ZrCa2S4 (Cmmm) by HSE06 => theoretical minimum direct band gap 2.43 eV
TaTiO3 (C2) by r2SCAN+U => density ρ 8.18 g/cm^3, energy relative to the most stable decomposition products 199 meV atom⁻¹
Mn2BiAs (Pnma) by r²SCAN => density ρ 7.82 g/cm^3, energy relative to the most stable decomposition products 88 meV atom⁻¹, E_coh 3.09 eV atom⁻¹, density of states at the Fermi level 0.41 per eV per atom
rhombohedral Bi (R-3m) by r2SCAN+rVV10 => formation energy 0.0 eV atom⁻¹
Fe3Li2Si3 (P4/nmm), (001) face by r²SCAN => electron work function 3.6 eV
MgNpRuO6 (P42nm) by r²SCAN => density ρ 7.21 g/cm^3, energy relative to the most stable decomposition products 35 meV atom⁻¹, E_coh 5.65 eV atom⁻¹
Ga2CuCo (Fm-3m), (111) face by r²SCAN => γ_surf 1.0 J m⁻²
BF3 (P63/m) by r2SCAN+rVV10 => formation energy -3.0 eV atom⁻¹
ZnTe (P42/mnm) by r2SCAN+rVV10 => cell volume per atom 30 Å³ per atom [experiment: ZnTe (F-43m): volume = 28.22 Å³/atom (diffraction)]
Cu3Si4O12H2 (P-1) by r2SCAN+U+rVV10 => G 29 GPa, modulus of elasticity in tension 73 GPa
Al2Mn2O7 (P2/m) by r²SCAN => density ρ 4.35 g/cm^3, energy relative to the most stable decomposition products 16 meV atom⁻¹, E_coh 5.63 eV atom⁻¹
U2IrZn3 (P63/mmc) by r²SCAN => formation energy -0.4 eV atom⁻¹
Tl2NiGeO5 (P21/m) by r2SCAN+U => magnetic energy difference ΔE = E_other − EFM (lowest-energy other order) -7 meV per magnetic atom
VMn2O5 (C2/c) by r2SCAN+U => highest magnetic moment on any atom 4.11 μ_B, saturation magnetization 0.00 T, magnetic energy difference ΔE = E_other − EFM (lowest-energy other order) -12.5 meV per magnetic atom
TiGaN2 (P2/m) by r²SCAN => cell volume per atom 13 Å³ per atom
W2In2O5 (P21/c) by r²SCAN => formation energy -1.7 eV atom⁻¹
Pt3RhPr2 (R-3m) by r²SCAN => Pt d-orbital contribution to N(EF) 0.47 per eV per Pt atom
Cd4Hg3Te6I2 (Cm), (010) face by r2SCAN+rVV10 => valence band maximum below the vacuum level 5.5 eV
VCr2O5 (P2/c) by r2SCAN+U => density ρ 4.86 g/cm^3, energy relative to the most stable decomposition products 23 meV atom⁻¹
Ga3InSe6 (P1) by r2SCAN+rVV10 => cell volume per atom 26 Å³ per atom
orthorhombic Mo3Gd2O12 by r²SCAN => cell volume per atom 17 Å³ per atom [experiment: volume = 17.03 Å³/atom (diffraction)]
SrRhO3 (Pnma) by PBEsol => B0 82 GPa
PdV5Sb3 (P63/mcm) by r²SCAN => density ρ 7.75 g/cm^3, energy relative to the most stable decomposition products 164 meV atom⁻¹, E_coh 4.05 eV atom⁻¹, density of states at the Fermi level 0.39 per eV per atom
Ga2ScNiS5 (P3m1) by r2SCAN+rVV10 => density ρ 3.77 g/cm^3, energy relative to the most stable decomposition products 43 meV atom⁻¹, E_coh 4.50 eV atom⁻¹, density of states at the Fermi level 0.04 per eV per atom
GaAg2I5 (C2) by a learned potential, on a structure that the potential relaxed and DFT didn't => equilibrium volume V0 from ML force field relaxation only (no DFT relaxation) 35.60 Å³ per atom, MLFF formation energy E_form of the MLFF-optimised structure without DFT re-optimisation -0.435 eV atom⁻¹, energy relative to competing phases from a machine-learning potential, on a geometry optimized with the potential but not with DFT 35 meV atom⁻¹
Co2Ge3S8 (P-4) by r²SCAN => formation energy -0.4 eV atom⁻¹
W5Nb3Mg2 (Cmcm) by r²SCAN => formation energy 0.0 eV atom⁻¹
GaTe (P21/c) by a learned potential, on a structure that the potential relaxed and DFT didn't => equilibrium volume V0 from ML force field relaxation only (no DFT relaxation) 30.99 Å³ per atom, MLFF formation energy E_form of the MLFF-optimised structure without DFT re-optimisation -0.374 eV atom⁻¹, energy relative to competing phases from a machine-learning potential, on a geometry optimized with the potential but not with DFT 68 meV atom⁻¹ [experiment: GaTe (C2/m): volume = 29.94 Å³/atom (diffraction), formation enthalpy = -0.40421 eV/atom (298 K, calorimetry)]
Hf5B2 (P-6m2) by r²SCAN => cell volume per atom 17 Å³ per atom
SnSe (P213) by vdW-DF3-opt2 => formation energy -0.4 eV atom⁻¹ [experiment: SnSe (Pnma): formation enthalpy = -91 kJ/mol]
Y2SnSe4 (Pmm2) by r2SCAN+rVV10 => cell volume per atom 29 Å³ per atom
Cu3BaPSe5 (P63/mmc) by r²SCAN => formation energy -0.4 eV atom⁻¹